First-principles data

compound, space group, case, theory, remark, highest-frequency Γ mode without LO–TO splitting [cm⁻¹], experiment
PtSe3TeTi, P3m1, -, rVV10, without LO-TO splitting, 259, -
BMn2, I4/mcm, under biaxial strain of +1% in the (100) plane, MACE-MPA-0 (machine-learned potential), without LO-TO splitting, 446, -
In3La4Ni, Pmm2, -, DFT-PBEsol, without LO-TO splitting, 167, -
Al2CrZn, I-4m2, in the WZnAl2 lattice, DFT-r2SCAN, without LO-TO splitting, 322, -
Br3Sb, P-1, pressurized to 2 GPa, SevenNet-l3i5+D3(BJ) (machine-learned potential), without LO-TO splitting, 184, -
CaF6MgRb2, Fm-3m, -, DFT-PBEsol, without LO-TO splitting, 470, -
Cu3Rh, Cmmm, -, PET-OMat-S (machine-learned potential), without LO-TO splitting, 263, -
CuOSc2, R3m, +3% biaxial (0001) strain at constant perpendicular cell length, DFT-r2SCAN, without LO-TO splitting, 315, -
Cu2MgSc, Fm-3m, -, DFT-r2SCAN, without LO-TO splitting, 280, -
Nb2O8Pb3, R-3m, in the Ba3Nb2O8 lattice, DFT-HSE06, without LO-TO splitting, 910, -
Ba2O9V3, P21, uniaxially strained by +1.5% along [001], DFT-r2SCAN, without LO-TO splitting, 944, -
Nb4Co, I4/m, on the lattice of Nb4Rh, PET-OMat-S (machine-learned potential), without LO-TO splitting, 230, -
Ge3Sn2SeTe4, I4mm, -, DFT-PBEsol, without LO-TO splitting, 165, -
ILiO3, Pmn21, -, DFT-PBEsol, without LO-TO splitting, 815, "ILiO3 (P63): highest zone-centre phonon = 848 cm⁻¹ (single crystal, E1 polar mode, Raman)"
NaGaAs, C2/m, +1.12% shear strain between [001] and [010], DFT-HSE06, without LO-TO splitting, 266, -
Cd2SnO4, Pbam, -1.2% biaxial strain in the (100) plane, DFT-HSE06, without LO-TO splitting, 627, -
CrO6Sr2W, I4/m, -, MACE-MPA-0 (machine-learned potential), without LO-TO splitting, 766, -
D019 Co3W, -, -, DFT-r2SCAN, without LO-TO splitting, 299, -
trigonal Se, -, "uniaxial strain ∥ [1-100]: +1.5%, transverse dimensions constant", rVV10, doubtful: it relaxed to a cell whose proportions differ from the given one's by over 8%; without LO-TO splitting, 194, "unstrained Se (trigonal, P3121): highest zone-centre phonon = 233 cm⁻¹ (vibrational spectroscopy)"
LaCu2HgSi, I4mm, -, DFT-PBEsol, without LO-TO splitting, 320, -
CuGeSbTe, R3m, -, PET-OMAD-S (machine-learned potential), without LO-TO splitting, 231, -
Mo4Nb2PtRh, Pmmm, -, DFT-PBEsol, without LO-TO splitting, 323, -
AuLaO2S, P21, -, HSE12, without LO-TO splitting, 638, -
3R-WS2, R3m, -, r²SCAN+D3(BJ), without LO-TO splitting, 439, "WS2 (P63/mmc): highest zone-centre phonon = 438 cm⁻¹ (at 300 K, by infrared reflectance, on a pressed pellet)"
AlSb, F-43m, under biaxial strain of +0.8% in the (110) plane, DFT-r2SCAN, without LO-TO splitting, 313, unstrained AlSb (F-43m): highest zone-centre phonon = 319 cm⁻¹ (infrared reststrahlen reflectivity)
Al2In2NP3, Amm2, -, GFN1-xTB (tight binding), without LO-TO splitting, 396, -
CoEuMoP2, I-4m2, in the EuFeCoP2 lattice, DFT-PBEsol, without LO-TO splitting, 468, -
AgBaMg, P4/nmm, -, DFT-PBEsol, without LO-TO splitting, 212, -
AlB2, P6/mmm, "+1% uniaxial strain along [0001], other dimensions held", MACE-MPA-0 (machine-learned potential), without LO-TO splitting, 637, "unstrained AlB2 (hexagonal AlB2-type, P6/mmm): highest zone-centre phonon = 980 cm⁻¹ (Raman scattering)"
A15 SbTi3, -, -, DFT-PBEsol, without LO-TO splitting, 302, -
Cu2NiSi, I4/mmm, -, DFT-HSE06, without LO-TO splitting, 270, -
Ca2BiBr, R-3m, +2% uniaxial strain along [0001], DFT (LDA), without LO-TO splitting, 212, -